Within DFT (PBE), NbO8Ti3 in C2/m, #12 (+2.4% uniaxial strain parallel to [100]) (remark: doubtful) is found to have an average DOS within approximately ±0.4 eV of the Fermi level of 0.357 states/eV per atom and a DOS spin polarization near EF of 18.57 %. Al4PtTi2V in Pmmm, #47 (4 GPa) was studied in r²SCAN+rVV10 (remark: doubtful), where its average DOS within approximately ±0.2 eV of the Fermi level equals 0.458 states/eV per atom, its DOS spin polarization near EF equals 52.08 % and its highest spin magnetic moment among all atomic sites equals 1.190 μ_B. GaGe2SbTe5 in P3m1, #156 (+1% isotropic strain within the (0001) plane) was studied in vdW-DF-C09, where its strain-induced change in total energy equals 1.405 meV per atom and its average in-plane stress (tensile positive) equals 0.681 GPa. When unstrained F2Zn (rutile, P42/mnm) is measured, the refractive index is 1.497 (single crystal). Within DFT (PBE), rutile F2Zn in P4_2/mnm, #136 (+3% uniaxial strain parallel to [001]) is found to have a lowest Γ-point phonon frequency excluding acoustic modes (imaginary reported as negative) of 71.79 cm^-1, a relative permittivity εr (electronic contribution, averaged over directions) of 2.554, a long-wavelength index of refraction (isotropic average) of 1.598 and a refractive index difference ne − no of 0.040. F2HNa in R-3m, #166 was studied in GW (G₀W₀@PBE), where its computed bandgap equals 11.43 eV. WZrS4 in P-6m2 was studied in PBE+D3(BJ) (remark: doubtful), where its average DOS within approximately ±0.2 eV of the Fermi level equals 0.193 states/eV per atom. Al2B2N3P in P3m1, #156 was studied in DFT (PBEsol), where its unit cell dimension a equals 3.022 Å, its c-axis lattice parameter equals 9.923 Å, its mass density equals 3.143 g/cm^3 and its nearest-neighbor distance averaged over all atoms equals 1.702 Å. ordered HgSe0.5Te0.5 in P3m1, #156 (-1.2% uniaxial strain parallel to [11-20]) was studied in Stillinger-Weber (force field), where its cell volume per atom equals 30.7 Å^3/atom. CLi in Immm, #71 (-1.5% isotropic strain within the (100) plane) was studied in DFT-LDA, where its strain-induced change in total energy equals 2.471 meV per atom and its average in-plane stress (tensile positive) equals -2.389 GPa. As measured, AsS (P21/c) has a band gap of 2.4 eV (single crystal, photoconductivity threshold). Within DFT (PBEsol), AsS in Fm-3m, #225 is found to have a computed bandgap of 0.00 eV. Experiment gives Te (P3121) a volume of 33.99 Å³/atom (diffraction). Within DFT-LDA, Te in C2/m is found to have a cell volume per atom of 31.4 Å^3/atom. Within rSCAN, CrMoN2 in P-6m2, #187 (remark: not the ground state) is found to have a magnetic moment of 0.38 Bohr magnetons per atom. A two-dimensional crystal of SSe5W3 (biaxially strained in plane by +0.5%) was studied in GFN1-xTB (tight binding), where its strain-induced change in total energy equals 0.572 meV per atom and its mean in-plane 2D stress (positive = tensile) equals 0.600 N/m. FeIrMn2 in Fm-3m was studied in DFT (PBE), where its mass density equals 11.75 g/cm^3, its nearest-neighbor distance averaged over all atoms equals 2.542 Å, its unit cell dimension a equals 5.871 Å and its avg. NN distance at the Mn site (8 neighbors) equals 2.542 Å. NiRu in P4/mmm was studied in PET-OMat-S (machine-learned potential), where its lowest Γ-point phonon frequency excluding acoustic modes (imaginary reported as negative) equals 180.7 cm^-1. Within r2SCAN meta-GGA, CoCu in P-6m2, #187 is found to have an average DOS within approximately ±0.2 eV of the Fermi level of 0.513 states/eV per atom, an average electron speed at the Fermi level of 5.340 10⁵ m/s, a DOS spin polarization near EF of -44.48 % and a highest spin magnetic moment among all atomic sites of 1.865 μ_B. Within DFT (PBE), Fe2Pt3Pd3 in P-4m2 is found to have a formation energy from the elements of -0.15 eV/atom. Within DFT (PBEsol), CoNi3Si8 in Cmmm (+0.8% uniaxial strain along [010]) is found to have a unit cell dimension a of 7.550 Å, a length of lattice vector b of 10.78 Å, a c-axis lattice parameter of 3.776 Å, a mass density of 4.966 g/cm^3, a nearest-neighbor distance averaged over all atoms of 2.302 Å and a shortest bond length from Ni to its first coordination sphere of 2.313 Å. Within DFT (PBEsol), LaRu3Si2 in P6/mmm, #191 (-2.4% isotropic strain within the (0001) plane) is found to have a strain perpendicular to the (0001) plane of 2.779 %. Measurements on As2Cd2Sr (P-3m1) find a = 4.46, c = 7.42 Å. As2Cd2Sr in P-3m1, #164 was studied in DFT (PBEsol), where its mass density equals 6.109 g/cm^3, its nearest-neighbor distance averaged over all atoms equals 2.798 Å, its unit cell dimension a equals 4.443 Å, its c-axis lattice parameter equals 7.350 Å and its avg. NN distance at the Sr site (6 neighbors) equals 3.151 Å. A sheet of GeSb2Te4 (on the lattice of SnSb2Te4) was studied in r2SCAN meta-GGA, where its ionization potential (IP) equals 5.06 eV. Within HSE06@PBE, AlO4Sb in P3_121, #152 (lattice parameters set to AlAsO4 values) is found to have a computed bandgap of 4.36 eV. Experiment gives O2Ti (rutile, P42/mnm) a highest zone-centre phonon of 826 cm⁻¹ (single crystal, B2g mode). Within DFT (PBEsol), O2Ti in P6_222, #180 (remark: without LO-TO splitting) is found to have a highest optical phonon frequency at Γ of 975 cm^-1. N2NbV in P3m1, #156 (+1% uniaxial strain parallel to [1-100]) was studied in DFT (PBE) (remark: doubtful: the average over energy may be far from the value at the Fermi level itself, and can even change the other way), where its average DOS within approximately ±0.2 eV of the Fermi level equals 0.571 states/eV per atom. CGe7Si8 in Amm2, #38 ([100] axis strained by +2%, remaining dimensions unchanged) was studied in DFT (PBEsol), where its computed bandgap equals 0.00 eV. Within r2SCAN meta-GGA, Mg2Zn2S3Se in P1 (P1 order with 67% unlike pairs) is found to have a cell volume per atom of 21.8 Å^3/atom. Measurements on Ba2CoO6W (Fm-3m) find a saturation moment per atom of 0.21 μB (in a saturating field, 1.6 K, pulsed-field magnetization). Within WC, double perovskite Ba2CoO6W is found to have a magnetic moment of 0.30 Bohr magnetons per atom. In the lab, unstrained AlAs (zincblende, F-43m) shows an electronic permittivity of 8.16. Within DFT (PBE), AlAs (+1.5% isotropic strain within the (001) plane) is found to have a lowest Γ-point phonon frequency excluding acoustic modes (imaginary reported as negative) of 338.2 cm^-1 and a relative permittivity εr (electronic contribution, averaged over directions) of 9.707. Co7Pd in Fmmm, #69 was studied in rev-vdW-DF2, where its magnetic moment equals 1.47 Bohr magnetons per atom. Within DFT (PBEsol), LiIrGa2 in Fm-3m is found to have an average DOS within approximately ±0.2 eV of the Fermi level of 0.384 states/eV per atom, an average electron speed at the Fermi level of 8.197 10⁵ m/s, an intraband plasma frequency ωp (isotropic average) of 7.444 eV and a direction-averaged ρλ of 8.068 10⁻¹⁶ Ω m². Within DFT (PBE), Co2LiO4 in P2/m, #10 (-0.75% uniaxial strain parallel to [010]) is found to have a cell volume per atom of 9.5 Å^3/atom. Within rSCAN, O4SiTi in P2_1, #4 is found to have a formation energy from the elements of -3.14 eV/atom.